Computed values

Calculations on Cd$_2$PbSe$_4$Zn (Pm) (Pm site ordering, fraction of unlike pairs = 46%) with B1WC yield a calculated bandgap of 1.15 eV.

With PET-OMAD-S (machine-learned potential), we obtain for Hf3Nb2N5 (C2/m) a polycrystalline shear modulus in the Voigt-Reuss-Hill approximation of 138.4 GPa, a modulus of elasticity (Hill average) of 351.1 GPa, a Poisson's ratio from the Hill-averaged bulk and shear moduli of 0.269, a longitudinal wave speed c$_L$ in a polycrystal of 6.069 km s⁻¹, a v$_t$ (polycrystal) of 3.414 km s⁻¹ and a θ$_D$ from the mean sound velocity of 507.4 K.

Calculations on Sn$_3$Te$_4$ (C2/m) with DFT (PBEsol) yield a θ$_D$ from the mean sound velocity of 100.6 K.

Calculations on AsAuO$_2$Ti$_4$ (P$\bar{6}$m2) with MS1 yield a formation enthalpy of -1.52 eV atom⁻¹.

With MACE-MPA-0 (machine-learned potential), we obtain for NiRu$_2$ (Pnma) a formation enthalpy of 0.14 eV atom⁻¹.

With TPSS, we obtain for S$_2$V (Fmm2) a total magnetic moment per atom of 0.31 μ_B/atom.

Calculations on Al$_5$Co$_2$Ru$_3$ (R$\bar{3}$m) with r2SCAN meta-GGA yield a formation enthalpy of -0.67 eV atom⁻¹.

Calculations on C$_{16}$H$_{10}$ZnN$_4$S$_4$ (C2) (-1% (010) biaxial strain) with DD-r2SCANH yield a calculated bandgap of 4.77 eV.

Calculations on AgAuNi$_8$Sn$_2$ (P3m1) with r2SCAN meta-GGA yield a density of states within about 0.4 eV of the Fermi energy of 0.962 states/eV per atom.

With r2SCAN meta-GGA, we obtain for ordered Ga$_{0.5}$Al$_{0.5}$P$_{0.5}$Sb$_{0.5}$ (P3m1) (shear strain of +1.12% between the [0001] and [11$\bar{2}$0] directions) a strain energy of 0.301 meV atom⁻¹ and a shear stress τ of 0.350 GPa.

With HSE06 hybrid DFT, we obtain for Ga$_4$Pd$_2$Sc (R$\bar{3}$m) an elastic modulus C$_{33}$ of 156.5 GPa, an elastic modulus C$_{44}$ of 25.51 GPa, a Poisson's ratio from the Hill-averaged bulk and shear moduli of 0.355, a longitudinal wave speed c$_L$ in a polycrystal of 4.517 km s⁻¹, a v$_t$ (polycrystal) of 2.143 km s⁻¹ and a θ$_D$ from the mean sound velocity of 280.5 K.

With rev-vdW-DF2, we obtain for Fe$_2$Ga$_2$S$_5$ (P6$_3$/mmc) a cell volume per atom of 17.1 Å³ per atom.

Calculations on Ag$_2$GaLa$_4$Zn (R$\bar{3}$m) (R$\bar{3}$m site ordering, fraction of unlike pairs = 100%) with r2SCAN meta-GGA yield a unit-cell parameter a of 5.367 angstrom, a unit-cell edge length c of 26.33 angstrom, a density of 6.875 g/cm3 and a mean nearest-neighbor separation of 3.260 angstrom.

Experimentally, O6SnTa2 (Cc) has a volume of 12.85 Å³/atom (diffraction). With MACE-MPA-0 (machine-learned potential), we obtain for O$_6$SnTa$_2$ (C2/m) a cell volume per atom of 15.0 Å³ per atom.

Calculations on Co$_2$GaNi (P4/mmm) with HSE06 hybrid DFT yield a minimum optical phonon frequency ω$_{min}$ at the Γ point (imaginary modes negative) of 156.5 cm⁻¹.

Calculations on C$_6$Nb$_3$Ti$_2$W (P$\bar{3}$m1) with HSE06 hybrid DFT yield a density of states within about 0.4 eV of the Fermi energy of 0.269 states/eV per atom.

Calculations on NNbTi (P4/nmm) with vdW-DF-cx yield a formation enthalpy of -1.41 eV atom⁻¹.

Calculations on AgAu$_2$CsSe$_2$ (C2/c) with HSE06 hybrid DFT yield an E − E(C2/m order, 67% unlike pairs) of 2.323 meV atom⁻¹.

Calculations on SnY$_2$ (P4/nmm) with HSE06 hybrid DFT yield an elastic modulus C$_{33}$ of 150.2 GPa, an elastic modulus C$_{44}$ of 39.45 GPa, a Poisson's ratio from the Hill-averaged bulk and shear moduli of 0.218, a longitudinal wave speed c$_L$ in a polycrystal of 4.556 km s⁻¹, a v$_t$ (polycrystal) of 2.736 km s⁻¹ and a θ$_D$ from the mean sound velocity of 292.6 K.

With PBEsol+DMFT, we obtain for Mg$_2$Ni$_3$Si (R$\bar{3}$m) (uniaxial ε_[0001] = -3%, ε$_⊥$ = 0) a largest paramagnetic-state d-shell local moment at long times of 0.041 μ_B, a maximum equal-time d-shell moment of 0.916 μ_B and a quasiparticle mass enhancement of 1.190.

When GaLaO3 (perovskite, Pnma) is measured, the density is 7.208 g/cm³ (from unit-cell volume). With DFT (PBEsol), we obtain for GaLaO$_3$ (Imma) a unit-cell parameter a of 5.466 angstrom, a lattice parameter b of 7.734 angstrom, a unit-cell edge length c of 5.531 angstrom, a density of 7.290 g/cm3 and a mean nearest-neighbor separation of 2.054 angstrom.

In the lab, unstrained CdO (Fm-3m) shows a volume of 12.94 Å³/atom (diffraction). With DFT-LDA, we obtain for rock-salt CdO (-1% (001) biaxial strain) a cell volume per atom of 12.6 Å³ per atom.

With DFT (PBEsol), we obtain for Cs$_3$F$_6$Sb (R3) (same cell size and shape as Rb$_3$SbF$_6$) a calculated bandgap of 4.52 eV.

With DFT (PBEsol), we obtain for Ga$_2$N$_7$Sc$_3$Y$_2$ (R3m) (-2.4% (0001) biaxial strain) (remark: doubtful: the gap is so narrow that the bands may be inverted) a m$_h$* (harmonic average over directions) of 0.537 m₀.

With DFT (PBEsol), we obtain for Cd2PtSn (Cmc21) (-0.5% uniaxial strain along [001]) a calculated bandgap of 0.00 eV.

With PBEsol+SOC, we obtain for Co$_2$PuSi$_2$ (Fmmm) (+1.5% strain applied along the [100] axis) a density of states within about 0.4 eV of the Fermi energy of 1.517 states/eV per atom, a largest local magnetic moment (spin contribution) of 4.395 μ_B and a largest absolute orbital contribution to an atom's magnetic moment of 2.425 μ_B.

Calculations on CuMo$_2$O$_8$Zn (P$\bar{1}$) with r2SCAN meta-GGA yield a largest local magnetic moment (spin contribution) of 0.650 μ_B.

With DFT-LDA, we obtain for Mo$_2$Se$_8$TiW (P3m1) (+2.4% strain applied along the [11$\bar{2}$0] axis) a calculated bandgap of 0.00 eV.

When Cu (Fm-3m) is measured, the volume is 11.60 Å³/atom (diffraction). Calculations on Cu (Im$\bar{3}$m) with DFT-LDA yield a cell volume per atom of 11.0 Å³ per atom.

Calculations on Al4CO4 (Cmc21) with DFT (PBEsol) (remark: doubtful) yield a m$_h$* (harmonic average over directions) of 5.278 m₀.

With LMBJ, we obtain for C$_{18}$H$_{16}$N$_4$O$_2$ (P$\bar{1}$) (at p = 6 GPa) a calculated bandgap of 1.67 eV.

With SG4, we obtain for Cu2HgPbS2Te2 (Fmm2) a density of states within about 0.2 eV of the Fermi energy of 0.410 states/eV per atom.